formula	symmetry	case	method	remark	result	expt.
WTiO4	Pmn2_1	(1 0 0)-oriented surface, film 7.1 angstroms in thickness	DFT (r2SCAN)	-	electronic DOS in a window of about ±0.2 eV centered on the Fermi energy 0.394 states/eV per atom	-
La2FeAlO6	R-3	-	DFT (LDA)	-	maximum local spin moment 4.086 Bohr magnetons	-
MoGeSi	Cmcm	-	DFT-PBE	-	incompressibility 183 GPa	-
ZnSnPAs	P3m1	-	DFT-PBEsol	-	a-axis lattice constant 4.033 Å; length of lattice vector c 6.704 Å	-
tetragonal yttrium oxyfluoride	-	(1 0 0)-oriented surface, film 5.7 angstroms in thickness	HSE06@PBE	-	valence band maximum below the vacuum level 5.92 eV	-
2H-zinc sulfide	-	(11-20)-oriented surface, film 5.8 angstroms in thickness	DFT-PBEsol	doubtful: it includes the strain energy of another functional's geometry	surface energy γ 0.50 J/m^2	-
CrNbC2	P-6m2	-	DFT-PBE	-	mean atomic volume 10.0 Å^3/atom	-
ordered Ge0.5Sn0.5O2	Cmmm	-	DFT-PBE	-	calculated energy gap 0.80 eV	-
body-centered cubic molybdenum	-	point defect Ru_{Mo}, sublattice concentration 1/32	SevenNet-0 (machine-learned potential)	-	ΔE_sub -0.37 eV	-
SnGe2S3Se3	P31m	atomically thin sheet, N = 2 layers	PBE+D3(BJ)	-	avg. NN distance rNN 2.507 Å; geometric thickness (center to center of the outermost atoms) 8.859 Å; mean interlayer distance 5.899 Å	-
BiSb3Se2Te4	Cm	-	PBE+D3(BJ)	-	mean atomic volume 30.0 Å^3/atom	-
ordered Hf0.75Zr0.25O2	I-42m	point defect H_{i}×, simulation box of 24 atoms	DFT-PBE	doubtful	M_tot per cell 0.238 Bohr magnetons; maximum local spin moment 0.041 Bohr magnetons	-
Cu2ZnSnSe4	I-42m	neutral Cu-on-Sn antisite, 32-atom cell	DFT-PBE	-	mean radial shift ⟨Δr⟩ of the defect's first neighbours (negative if inward) -0.191 Å; maximum host-atom displacement 0.195 Å	-
In2Ga2AsPSb2	Cm	-	DFT-PBEsol	-	crystallographic density Dx 5.399 g/cm³; avg. NN distance rNN 2.538 Å; a-axis lattice constant 15.84 Å; cell length b 4.251 Å; length of lattice vector c 7.397 Å; lattice parameter β (conventional cell) 117.4 °	-
MgGe2O5	P-1	-	HSE06@PBE	-	calculated energy gap 4.56 eV	-
ordered Ta0.5Nb0.5C	P-6m2	-	DFT-PBEsol	-	a-axis lattice constant 3.026 Å; length of lattice vector c 5.712 Å; crystallographic density Dx 10.92 g/cm³; avg. NN distance rNN 2.254 Å; smallest interatomic separation 2.252 Å	-
titanium monoxide	-	(11-20)-cut slab, approximately 8 Å thick, with Co on the outermost Ti sites	DFT-PBEsol	-	avg. NN distance rNN 2.048 Å; geometric thickness (center to center of the outermost atoms) 6.804 Å; substituent–host NN distance in the slab 1.992 Å	-
CsMoFeP2	I-4m2	-	PET-OMat-S (machine-learned potential)	-	mean atomic volume 23.1 Å^3/atom	-
Ti3MoSi8	C2	point defect Hf_{Ti} (site 2 of 2), sublattice concentration 1/15	DFT-PBE	-	a-axis lattice constant 7.989 Å; cell length b 13.60 Å; length of lattice vector c 3.544 Å; average of the 10 shortest interatomic distances from the doping site 2.729 Å; ΔV_atom/V_atom 0.822 %	-
monoclinic zirconia	P2_1/c	-	DFT-PBE	-	calculated energy gap 3.66 eV	band gap 5.5 eV
Zn2SSe	R3m	-	GLLB-SC	-	calculated energy gap 2.69 eV	-
Pt2GeSi	P21/m	(010) surface, 7.3 Å film	DFT-PBEsol	-	surface energy γ 1.52 J/m^2	-
PbSi2Ge3	I-4m2	(1 0 0)-oriented surface, film 4.1 angstroms in thickness	DFT-PBE	-	avg. NN distance rNN 2.546 Å; vertical distance between the film's topmost and bottommost nuclei 3.703 Å; smallest interatomic separation 2.391 Å	-
demicheleite-(Cl) (BiSCl)	Pnma	-	PBE+D3(BJ)	-	calculated largest spacing between adjacent energy levels near the Fermi level 1.767 eV; calculated HOMO-LUMO gap 1.767 eV	band gap 1.89 eV (SbSI type)